Computed values

r2SCAN meta-GGA predicts that Rb2AgAuTe2 [P-6m2] has a V/N of 34.2 Å³/atom. DFT (PBEsol) gives Al2Ga2N5Sc [R3m, No. 160] (+1% biaxial strain parallel to (0001)) an energy relative to the unstrained structure of 2.829 meV atom⁻¹ and a half-trace of the in-plane stress tensor (compression negative) of 3.858 GPa. rev-vdW-DF2 predicts that akimotoite (magnesium metasilicate) has an energy per atom referenced to the Cmcm structure of -128.1 meV atom⁻¹. PET-MAD-S 1.6 (machine-learned potential) predicts that Ba2Ag2AsSb [P-6m2] has a lowest q = 0 optical phonon frequency ν_opt (minus sign if imaginary) of 61.68 cm-1. LDA+U predicts that wolframite nickel tungstate (-0.75% biaxial strain parallel to (010)) (remark: not the ground state) has a net magnetization of 0.33 μB per atom. OFR2 gives CoPtW [Imm2, No. 44] (+2% axial strain in the [010] direction) a V/N of 13.6 Å³/atom. HSE06+BSE predicts that SiO2 [Cc] (+1.6% biaxial strain in the (010) plane) has a binding energy of the lowest Q = 0 exciton of 1.326 eV and an index of refraction n at a wavelength of 589 nm accounting for electron-hole attraction of 1.528. In the lab, unstrained SiO2 (tridymite, Cc) shows a refractive index of 1.47 (at 589 nm, average over directions). In the lab, unstrained SiO2 (α-quartz, P3121) shows an exciton binding energy of 0.6 eV (single crystal, approximate, absorption edge minus first exciton peak). OFR2 gives Al2CoNi [P4/mmm, No. 123] (at the lattice parameters of CoNiZn2) a net magnetization of 0.22 μB per atom. rVV10 gives GeSb2Sc2Te7 [P-3m1, No. 164] (-1% biaxial strain parallel to (0001)) an energy relative to the unstrained structure of 1.483 meV atom⁻¹ and a half-trace of the in-plane stress tensor (compression negative) of -0.751 GPa. HSE06 hybrid DFT predicts that CsHO [Cmc21, No. 36] (+1.5% biaxial strain parallel to (001)) (remark: without LO-TO splitting) has a maximum zone-center phonon frequency (no LO-TO splitting) of 3762 cm-1. GW (G0W0 from HSE06) gives BiSc3In2N6 [P3m1] a calculated minimum direct band gap of 2.607 eV. HSE06+BSE gives CaCl2 (calcium chloride) [Pbcn, No. 60] a binding energy of the lowest Q = 0 exciton of 1.228 eV, an excitation energy of the lowest-lying bright excitonic state of 5.995 eV and an index of refraction n at a wavelength of 589 nm accounting for electron-hole attraction of 1.835. Experiment gives CaCl2 (phase not stated) a refractive index of 1.52 (orthorhombic). GAM predicts that Ba2YZrO6 [C2/m] (-2.4% biaxial strain in the (001) plane) has a density of electronic states g(E) within roughly 0.2 eV on either side of the Fermi level of 1.021 states/eV per atom, an energy relative to the unstrained structure of 11.78 meV atom⁻¹ and a half-trace of the in-plane stress tensor (compression negative) of -4.545 GPa. r2SCAN+rVV10 predicts that AlCu4Sc [F-43m, No. 216] has a density of electronic states g(E) within roughly 0.2 eV on either side of the Fermi level of 0.150 states/eV per atom. r2SCAN+D3(BJ)-ATM predicts that Zn2SnSe4 [I-4] (remark: doubtful) has an ε∞ (isotropic average) of 7.131 and an isotropically averaged refractive index n(λ → ∞) of 2.670. r2SCAN meta-GGA predicts that In3LiP2Se2 [P-4m2, No. 115] has a V/N of 26.0 Å³/atom. r2SCAN+SOC gives MoPtTaZn [Pmmm, No. 47] a density of electronic states g(E) within roughly 0.2 eV on either side of the Fermi level of 0.716 states/eV per atom and a Fermi velocity averaged over the Fermi surface of 3.838 10⁵ m/s. r2SCAN+SOC predicts that HgPb3Se4 [P4/mmm, No. 123] has a calculated energy band gap of 0.00 eV. DFT (PBEsol) gives Cs2SI4Br2 [I4/mmm] a bulk modulus of 12 GPa. DFT (PBEsol) predicts that N4Ti3W [P3m1, No. 156] has an E_form of -1.14 eV/atom. HSE03 gives BP (boron phosphide) [P63/mmc, No. 194] a calculated energy band gap of 0.00 eV. Experimentally, BP (adamantine, F-43m) has a band gap of 2.0 eV (300 K). r2SCAN meta-GGA predicts that BiLaO6Sc2 [Cc, No. 9] has a calculated energy band gap of 3.80 eV. DFT (PBEsol) gives AlBiO6Zn2 [R3, No. 146] a calculated energy band gap of 0.63 eV. r2SCAN+SOC gives Ba3Lu4O9 [R3, No. 146] a calculated energy band gap of 3.77 eV. Experimentally, it has a band gap of 5.64 eV (powder, diffuse reflectance).